NiAu2In [P4/mmm] by PET-OMat-S (machine-learned potential) -> softest optical mode frequency at q = 0 (negative if unstable) 51.71 cm^-1
Sn3Si2C3 [Fmm2] by DFT (PBEsol) (remark: doubtful: it relaxed to a cell whose proportions differ from the given one's by over 8%) -> calculated Eg 0.0 eV
CaNa2S2 [P-3m1] by HSE06+D3(BJ) -> calculated Eg 4.1 eV
Mg2Pb3S5 [R-3m] by OFR2 -> cell volume per atom 22 Å3/atom
Sr2Cu2MgO2Se2 [I4/mmm] by MACE-MPA-0 (machine-learned potential) -> softest optical mode frequency at q = 0 (negative if unstable) 22.61 cm^-1
Zr3Te [P4/mmm] by r2SCAN meta-GGA -> electronic DOS in a window of about ±0.2 eV centered on the Fermi energy 1.128 states/eV per atom, polarization-averaged intraband plasma energy 5.513 eV, ħω_p,ab 5.846 eV, intraband plasma frequency ωp (E ∥ c) 4.777 eV, ⟨ρλ⟩ (orientational average) 9.292 10⁻¹⁶ Ω m², basal-plane ρλ 8.658 10⁻¹⁶ Ω m²
K2Mg2SbP [P21/m], 2 + 2 superlattice by PET-OMAD-S (machine-learned potential) -> GH 16.79 GPa, Hill-averaged Young's modulus 41.08 GPa, Hill-averaged Poisson ratio 0.223, vL (polycrystal) 4.118 km/s, transverse wave speed cT in a polycrystalline solid 2.458 km/s, Debye temperature ΘD from the average sound velocity 267.3 K
Zr2Se [P63/mmc], +1.5% biaxial strain in the (11-20) plane, other dimensions held by DFT-LDA -> electronic DOS in a window of about ±0.2 eV centered on the Fermi energy 0.548 states/eV per atom, E_strain 8.550 meV atom⁻¹, mean in-plane stress σ∥ (positive = tensile) 4.267 GPa
Ga3Al2P5 [R3m] by HSE06 hybrid DFT -> calculated min. direct gap 2.808 eV
SrIn2O4 [Fd-3m] by r²SCAN+rVV10 -> cell volume per atom 15 Å3/atom; vs experiment: SrIn2O4 (Pnma): volume = 13.10 Å³/atom (diffraction)
NS2O [P-1], at p = 2 GPa by HSE06+D3(BJ) (remark: without LO-TO splitting) -> highest-frequency Γ mode without LO–TO splitting 1251 cm^-1
KNa2As [Pmmn] by MS2 (remark: doubtful: it includes the strain energy of another functional's geometry) -> formation energy -0.4 eV per atom
InYTe2 [R3m], in the InBiTe2 lattice by r2SCAN meta-GGA (remark: without LO-TO splitting) -> highest-frequency Γ mode without LO–TO splitting 169 cm^-1
CaNi3Zn2 [P6/mmm] by DFT (PBEsol) (remark: without LO-TO splitting) -> highest-frequency Γ mode without LO–TO splitting 302 cm^-1
YFeB2O6 [R-3] by PET-OMat-S (machine-learned potential) (remark: not the ground state) -> GH 66.37 GPa, Hill-averaged Young's modulus 173.3 GPa, C11 293.5 GPa, C12 116.9 GPa, C13 95.63 GPa, C33 181.7 GPa
Ba2CdGa2O6 [C2/m] by r²SCAN+D3(BJ)-ATM (remark: doubtful) -> direction-averaged hole mass mh (harmonic mean) 1.294 m_0
Nb3CN2 [Amm2] by DFT-LDA -> electronic DOS in a window of about ±0.4 eV centered on the Fermi energy 0.288 states/eV per atom
chalcopyrite CdGeP2, uniaxially strained by -1% along [001] by r2SCAN meta-GGA -> softest optical mode frequency at q = 0 (negative if unstable) 64.44 cm^-1
Rb3K2AgSb2 [R-3m] by DFT (PBEsol) -> bulk modulus B 16 GPa
Rh4Bi4Se3S [R3], uniaxially strained by +1.6% along [11-20] by evGW0@PBEsol -> calculated Eg 0.6 eV
Si3Ge2Sn [I-4m2] by DFT (PBEsol) -> cell volume per atom 23 Å3/atom
BaMn2NAs [I4mm] by HSE06 hybrid DFT (remark: doubtful: it relaxed to a cell whose proportions differ from the given one's by over 8%) -> cell volume per atom 22 Å3/atom
Ca6ZrSe8 [Fm-3m], -1.5% biaxial strain in the (001) plane by PET-MAD-S 1.6 (machine-learned potential) -> softest optical mode frequency at q = 0 (negative if unstable) 59.24 cm^-1
HgCu2S2Te [P3m1] by r2SCAN meta-GGA -> formation energy -0.1 eV per atom
Ti3RePd2 [P4/mmm] by r2SCAN meta-GGA -> cell volume per atom 15 Å3/atom
ZrNi6Si4 [P-6m2] by HSE12s -> electronic DOS in a window of about ±0.4 eV centered on the Fermi energy 0.358 states/eV per atom
TaMoN [P4/nmm] by PBEsol+DMFT -> long-time d-shell moment in the paramagnet (maximum over sites) 0.000 μB, highest instantaneous on-site magnetic moment of the d electrons 1.708 μB, quasiparticle mass renormalization 1.050
TiTa2V3N6 [P3m1] by r2SCAN meta-GGA -> phonon resistivity ρph perpendicular to c at T = 300 K 33.23 μΩ·cm, c-axis resistivity due to electron-phonon scattering at 300 K 276.5 μΩ·cm, dimensionless electron–phonon coupling λel-ph 0.383, electronic mean free path at T = 300 K 12.60 nm
LiNbO3-type ZnSnO3 by B1WC -> calculated min. direct gap 2.945 eV; vs experiment: band gap = 3.4 eV
Li2TlBiO4 [I-42m] by AFQMC -> crystal binding energy relative to isolated atoms 3.775 eV per atom
Nb2Mo3Al [R-3m] by PET-OMat-S (machine-learned potential) -> softest optical mode frequency at q = 0 (negative if unstable) 121.7 cm^-1
PbCO2Cl [C2/m], (010) biaxial strain, ε = -1% by MN15 -> calculated min. direct gap 6.165 eV